rhombohedral ScInGaCoO6 (space group #146)
functional: PBE0
V/N: 10.5 Å^3/atom

tetragonal YIrAl6 (space group #123)
functional: SevenNet-0 (machine-learned potential)
V/N: 19.0 Å^3/atom

MnPt7 (space group Cmmm), -0.75% biaxial strain in the (001) plane
functional: SevenNet-l3i5 (machine-learned potential)
V/N: 15.2 Å^3/atom

tetragonal Ti6MoFe (space group #139), +1.5% [001] uniaxial strain
functional: r²SCAN
V/N: 15.9 Å^3/atom

Ti4CuAl (space group P4/mmm), +1.5% biaxial strain in the (110) plane
functional: MACE-MPA-0 (machine-learned potential)
V/N: 16.2 Å^3/atom

monoclinic TaNb2Co2Al7 (space group #8), +1.5% [010] uniaxial strain
functional: r²SCAN
V/N: 15.0 Å^3/atom

orthorhombic Al3Ga4N4P3 (space group #44), +1.5% [010] uniaxial strain
functional: rev-vdW-DF2
V/N: 14.9 Å^3/atom

monoclinic Cu4Ag2Al9 (space group #12), -0.75% [010] uniaxial strain
functional: N12
V/N: 14.6 Å^3/atom

LuLiSSe (space group C2/m)
functional: GGA-PBEsol
V/N: 22.2 Å^3/atom

tetragonal MnPd (space group #123), under biaxial strain of +3% in the (001) plane
functional: GGA-PBEsol
remark: not the ground state
V/N: 14.4 Å^3/atom
experiment: unstrained MnPd (P4/mmm): volume 14.84 Å³/atom (diffraction)

trigonal SnCd3STe3 (space group #156)
functional: GGA-PBEsol
V/N: 32.9 Å^3/atom

trigonal CsLaZnF6 (space group #149)
functional: PET-MAD-S 1.6+D3(BJ) (machine-learned potential)
V/N: 21.1 Å^3/atom

tetragonal GdSH (space group #129)
functional: SevenNet-0 (machine-learned potential)
V/N: 16.1 Å^3/atom

cubic CaCoZn3 (space group #221), pressure: 15 GPa
functional: mBEEF
V/N: 16.4 Å^3/atom

cubic yttrium hexaboride (YB6) (space group #221)
functional: GGA-PBEsol
V/N: 9.7 Å^3/atom

BeCd2SeTe2 (space group Imm2)
functional: SevenNet-0+D3(BJ) (machine-learned potential)
V/N: 27.4 Å^3/atom